First-principles data

Calculations on ScTaB2 in Pmn21 with PBEsol yield a volume per atom of 11.9 A^3/atom.

Calculations on α-Al2O3 in R-3c, No. 167 with rigid-ion Morse (force field) yield a volume per atom of 8.3 A^3/atom. In the lab, it shows a volume of 8.50 Å³/atom (diffraction).

With PBEsol, we obtain for YSc3Si6N8O6 in Cm, No. 8 a volume per atom of 11.1 A^3/atom.

With PET-MAD-S 1.6+D3(BJ) (machine-learned potential), we obtain for As2SeS2 in Cm, No. 8 a volume per atom of 22.7 A^3/atom.

Calculations on ordered Ge0.5Si0.5O2 in P-421m, No. 113 with MACE-MPA-0 (machine-learned potential) yield a volume per atom of 8.9 A^3/atom.

Calculations on ordered Zr0.5Ti0.5O2 in C2/m, No. 12 with PBEsol yield a volume per atom of 12.7 A^3/atom.

With PET-OMAD-S (machine-learned potential), we obtain for L10 CuPd in P4/mmm, No. 123 a volume per atom of 13.0 A^3/atom. Experiment gives CuPd (Pm-3m) a volume of 13.34 Å³/atom (diffraction).

With MACE-MPA-0 (machine-learned potential), we obtain for Re2AlB2 in Cmmm, No. 65 a volume per atom of 10.4 A^3/atom.

Calculations on ordered PbMo0.5W0.5O4 in I-4, No. 82 with PBEsol yield a volume per atom of 14.7 A^3/atom.

With MACE-MPA-0 (machine-learned potential), we obtain for AuAl in Pnma, No. 62 a volume per atom of 17.5 A^3/atom.

With r2SCAN, we obtain for Au a volume per atom of 17.6 A^3/atom. When it is measured, the volume is 16.88 Å³/atom (293 K, diffraction).

With PBE, we obtain for HfGeO4 in Cmmm, No. 65 a volume per atom of 11.3 A^3/atom. In experiments on HfGeO4 (I41/a), the volume is 10.34 Å³/atom (diffraction).

Calculations on ordered Sc0.5Al0.5N in R3m, No. 160 with r2SCAN yield a volume per atom of 12.5 A^3/atom.

Calculations on TiPtPb in F-43m with MACE-MPA-0 (machine-learned potential) yield a volume per atom of 21.3 A^3/atom.

With LDA, we obtain for Cd3ZnSe3S in Pm a volume per atom of 25.2 A^3/atom.

With PBE, we obtain for GaAlN2 in P3m1 a volume per atom of 11.2 A^3/atom.